{"formula": "YCoNi", "sg": "Imma", "xc": "r2SCAN", "volume per atom [Å3/atom]": 15.3}
{"formula": "Ca4NH5", "sg": "No. 164", "xc": "AFQMC on cohesion (against r²SCAN+rVV10)", "AFQMC correction to the cohesive energy [eV per atom]": -0.27}
{"formula": "Li2SrCl4", "sg": "No. 82", "xc": "r2SCAN", "formation energy per atom [eV per atom]": -2.34}
{"formula": "C15 HfCo2", "sg": "No. 227", "xc": "r2SCAN", "bulk modulus B0 [GPa]": 184, "experimental value": "bulk modulus = 167 GPa"}
{"formula": "Y2CuSe", "sg": "No. 63", "xc": "r²SCAN+rVV10", "ρ_calc [g/cm³]": 5.83, "energy above the convex hull of competing phases [meV per atom]": 11, "cohesive energy per atom [eV per atom]": 5.03, "Fermi-level density of states [per eV per atom]": 0.53}
{"formula": "MnPd4", "sg": "No. 87", "xc": "r2SCAN", "formation energy per atom [eV per atom]": -0.29}
{"formula": "magnesium molybdate (MgMoO4)", "sg": "No. 2", "xc": "r2SCAN", "magnetic moment per atom [μB per atom]": 0.00}
{"formula": "LaZrTa3O11", "sg": "No. 5", "case": "(021) surface plane", "xc": "r2SCAN", "surface energy [J/m²]": 1.35}
{"formula": "As4S5", "sg": "P21/m", "case": "(011) surface", "xc": "r²SCAN+rVV10", "surface energy [J/m²]": 0.17}
{"formula": "NaCo4B4", "sg": "P42/n", "xc": "r2SCAN", "ρ_calc [g/cm³]": 5.72, "energy above the convex hull of competing phases [meV per atom]": 78, "cohesive energy per atom [eV per atom]": 5.15, "Fermi-level density of states [per eV per atom]": 0.33}
{"formula": "LiBeAs", "sg": "No. 129", "xc": "r2SCAN", "ρ_calc [g/cm³]": 3.49, "energy above the convex hull of competing phases [meV per atom]": -113, "cohesive energy per atom [eV per atom]": 3.33, "experimental value": "density = 3.41 g/cm³ (ZrSiS type, single crystal)"}
{"formula": "Cu4NiSe4", "sg": "I-42m", "xc": "r2SCAN", "site magnetic moment (max.) [μB]": 0.80, "μ0M [T]": 0.00, "abs(P(EF)) [%]": 0.00, "energy of the lowest non-ferromagnetic order relative to the ferromagnetic state [meV per magnetic atom]": -18}
{"formula": "CuNi9O10", "sg": "P-1", "xc": "r²SCAN+U", "shear modulus [GPa]": 95, "Young's modulus E [GPa]": 247}
{"formula": "Rb3AuGe4", "sg": "No. 59", "xc": "evGW0 from r²SCAN", "evGW0 direct band gap [eV]": 1.84}
{"formula": "Hf2Rh", "sg": "No. 227", "xc": "PBEsol+DMFT at 600 K with a fixed double counting", "smaller of the magnetic-ion shares of the valence and conduction band edge states in DMFT, taken as 0 when no gap exists or a wide band sets it [%]": 0.00}
{"formula": "Sr6N3HBr2", "sg": "No. 164", "xc": "r2SCAN", "ρ_calc [g/cm³]": 4.40, "energy above the convex hull of competing phases [meV per atom]": 4, "cohesive energy per atom [eV per atom]": 3.78}
{"formula": "PbGa2O4", "sg": "No. 40", "xc": "G0W0 with spin-orbit coupling", "calculated band gap Eg [eV]": 5.40}
{"formula": "Ga8BiAs7", "sg": "No. 216", "case": "(111) surface plane", "xc": "r2SCAN", "remark": "may be polar", "surface energy [J/m²]": 0.89}
{"formula": "BaTe2O6", "sg": "No. 63", "xc": "HSE06", "calculated minimum vertical gap between the valence and conduction bands [eV]": 3.96}
{"formula": "double perovskite Sr2ZnTeO6", "sg": "No. 87", "xc": "r2SCAN", "volume per atom [Å3/atom]": 12.5}
{"formula": "Si2(CN2)N2", "sg": "No. 41", "case": "(110) surface plane", "xc": "r²SCAN+rVV10", "remark": "perhaps lowered by a distortion", "surface energy [J/m²]": 1.57}
{"formula": "thallium gallium telluride (TlGaTe2)", "sg": "No. 140", "xc": "r2SCAN", "calculated band gap Eg [eV]": 0.88, "experimental value": "band gap = 0.84 eV (thermal gap from electrical transport)"}
{"formula": "Mg3InN", "sg": "No. 221", "xc": "derived from r²SCAN and from the RPA on formation and cohesion (on r²SCAN's orbitals)", "unsigned error in the DFT E_form relative to RPA [eV per atom]": 0.038}
{"formula": "Co2MnAl", "sg": "No. 225", "xc": "r2SCAN", "site magnetic moment (max.) [μB]": 2.86, "μ0M [T]": 1.06, "abs(P(EF)) [%]": 37, "energy of the lowest non-ferromagnetic order relative to the ferromagnetic state [meV per magnetic atom]": 40, "experimental value": "saturation magnetisation = 0.988 T (bulk)"}